TaVC (space group P3m1, no. 156) by revTPSS -> volume 12.3 Å³/atom
AlIn₃N₂As₂ (space group Pm, no. 6), -0.75% uniaxial strain along [100] by DFT (PBEsol) -> longest distance from Al to its first shell of neighbours 2.022 Å, mean transverse strain 0.257 %
Mo₃SnS₄Se₄ (space group Pmm2, no. 25) by PBE+D3(BJ) -> volume 19.9 Å³/atom
ScBiO₄ (space group I-4, no. 82) by r2SCAN meta-GGA -> density 3.296 g/cm³, mean distance to the nearest neighbour 1.967 Å, lattice constant a 6.048 Å, lattice constant c 8.758 Å, mean distance from the Bi site to its 4 nearest neighbours 1.978 Å
zincblende AlAs (space group F-43m, no. 216), -1% biaxial strain in the (001) plane by DFT (PBE) -> density 3.632 g/cm³, mean distance to the nearest neighbour 2.473 Å, shortest distance from Al to its first shell of neighbours 2.473 Å, longest distance from Al to its first shell of neighbours 2.473 Å, strain normal to the (001) plane 0.935 %; vs expt.: unstrained AlAs (zincblende, F-43m): density = 3.76 g/cm³ (calculated from lattice parameter)
α-GaN, -1% uniaxial strain along [1-100] by PET-MAD-S 1.6 (machine-learned potential) -> volume 11.3 Å³/atom; vs expt.: unstrained GaN (P63mc): volume = 11.52 Å³/atom (diffraction)
α-Co (space group P6₃/mmc, no. 194), at 20 GPa by DFT-LDA -> density of states within about 0.2 eV of the Fermi level 0.987 states/eV per atom, spin polarisation near the Fermi level -27.15 %, largest spin moment on one atom 1.517 μB; vs expt.: Co (P63/mmc) at ambient pressure: ordered moment = 1.72 μB (for Co, 0 K, neutron diffraction)
ZrSn₃S₈, isolated sheet by DFT (PBEsol) -> calculated band gap 0.67 eV